First-principles data

triclinic CuCrF<sub>6</sub> (P-1) | r2SCAN+U | energy of formation: -2.35 eV/atom
monoclinic FeTiSiO<sub>5</sub> (Cc) | r²SCAN | density: 3.86 g/cm³ | energy above competing phases: 27 meV/atom | cohesive energy: 6.24 eV/atom
2H delafossite AuAlO<sub>2</sub> | DD-r2SCANH with spin-orbit coupling | excess of the least direct gap over the band gap by DD-r2SCANH: 0.73 eV
Pd5CdSb (P4/mmm) | r²SCAN | net moment: 0.00 μB/atom
monoclinic LiPO<sub>3</sub> (Cc) | r²SCAN | volume: 13.8 Å³/atom; vs experimental value: LiPO3 (P21/c): volume = 11.91 Å³/atom (diffraction)
triclinic Hg<sub>5</sub>O<sub>3</sub>BrF (P-1) | r2SCAN+rVV10 | volume: 19.2 Å³/atom
tetragonal Ni<sub>3</sub>Zn<sub>2</sub>Al (P4/mmm) | r²SCAN | shear modulus: 53 GPa | Young's modulus: 143 GPa
monoclinic Na<sub>4</sub>MoO<sub>4</sub> (C2/m) | r²SCAN | net moment: 0.00 μB/atom
triclinic CaGdI<sub>5</sub> (P1) | r²SCAN | theoretical band gap: 2.59 eV
rhombohedral Th<sub>2</sub>Ti<sub>2</sub>Fe<sub>15</sub> (R-3m) | the learned potential PET-OMATPES, at its own relaxed structure and not DFT's | volume in a learned potential, at its own relaxed structure: 14.45 Å³ per atom | formation energy in a learned potential, at its own relaxed structures: -0.040 eV per atom | energy above rivals in a learned potential, at its own relaxed structures: 37 meV per atom
monoclinic K<sub>4</sub>V<sub>7</sub>O<sub>16</sub> (Cm) | r2SCAN+U | energy of formation: -2.39 eV/atom
γ′-Fe4N (Pm-3m) | r²SCAN | largest atomic moment: 3.12 μB | magnetisation: 2.33 T | size of the spin polarisation at Fermi level: 60 % | lead of parallel spins over the best other order: 272 meV per magnetic atom; vs experimental value: ordered moment = 2 μB (for Fe, face-centre site), saturation magnetisation = 1.75 T (293 K)
trigonal Na<sub>2</sub>PtC<sub>2</sub> (P-3m1) | r²SCAN | density: 4.87 g/cm³ | energy above competing phases: -6 meV/atom | cohesive energy: 4.75 eV/atom
tetragonal NbVO<sub>4</sub> (I4<sub>1</sub>/a) | r2SCAN+rVV10 | largest atomic moment: 1.48 μB | magnetisation: 0.35 T | size of the spin polarisation at Fermi level: 100 % | lead of parallel spins over the best other order: 5 meV per magnetic atom
tetragonal LiGdCuBr<sub>5</sub> (I-4) | r2SCAN+rVV10 | volume: 27.7 Å³/atom
orthorhombic LuNiAl<sub>4</sub> (Cmcm) | GGA-PBE | energy of formation: -0.52 eV/atom
orthorhombic SrLaMo<sub>2</sub>O<sub>6</sub> (Imm2) | r²SCAN | volume: 12.9 Å³/atom
Ba2MnSbO6 (I4/mmm), double counting: following, kelvin: 600 | PBEsol+DMFT at 600 K, paramagnetic | gap of the paramagnet by DMFT: 1.3 eV | paramagnet's largest lasting local moment along one axis by DMFT: 3.9 μB | largest instantaneous local moment along one axis by DMFT: 3.99 μB
NaOsO3 (Pnma) | GGA-PBE | shear modulus: 90 GPa | Young's modulus: 225 GPa
monoclinic K<sub>2</sub>FeF<sub>5</sub> (C2/m) | r2SCAN+U | theoretical band gap: 3.98 eV
ZnFeO2 (Fdd2) | r2SCAN+U | density: 5.25 g/cm³ | energy above competing phases: 54 meV/atom
orthorhombic TaNbW<sub>2</sub>B<sub>4</sub> (Pmm2) | r²SCAN | net moment: 0.00 μB/atom
rhombohedral ThTaN<sub>3</sub> (R-3c), compare: elements | RPBE | volume in RPBE: 13.43 Å³ per atom | formation energy in RPBE: -1.248 eV per atom
tetragonal SnBr<sub>2</sub> (P4<sub>2</sub>/mnm) | r2SCAN+rVV10 | density: 4.31 g/cm³ | energy above competing phases: 64 meV/atom | cohesive energy: 2.91 eV/atom; vs experimental value: SnBr2 (Pnma): density = 4.923 g/cm³, cohesive energy = 193 kcal/mol, or 2.79 eV per atom (298 K)
(110)-oriented tetragonal AgAlTe<sub>2</sub> surface (I-42d) | DD-RSH-CAM, with the vacuum from r2SCAN | ionisation energy by DD-RSH-CAM: 5.84 eV | electron affinity by DD-RSH-CAM: 3.29 eV
tetragonal RbMnCrS<sub>2</sub> (P4<sub>2</sub>/mmc) | r²SCAN | density: 3.83 g/cm³ | energy above competing phases: 16 meV/atom | cohesive energy: 3.77 eV/atom
AlPO4 (C2) | G0W0@r2SCAN | theoretical excess of the least direct gap over the band gap by G0W0, before the exciton: 0.05 eV
orthorhombic LiMnCrS<sub>4</sub> (Imma) | GGA-PBE | density: 3.21 g/cm³ | cohesive energy: 3.94 eV/atom | states at Fermi level: 0.04 per eV per atom
orthorhombic Ca<sub>3</sub>As<sub>4</sub> (Ibam) | r²SCAN | volume: 24.7 Å³/atom
tetragonal RbNaCdTe<sub>2</sub> (I-4m2) | GGA-PBEsol | share of the other modes' expansion at 300 K that stiffening modes cancel, by PBEsol: 0.0 %
monoclinic Li<sub>5</sub>GaS<sub>4</sub> (P2<sub>1</sub>/m) | GGA-PBE | theoretical least direct gap: 3.00 eV
Na2CrCl4 (C2/c) | r2SCAN+U+rVV10 | net moment: 0.00 μB/atom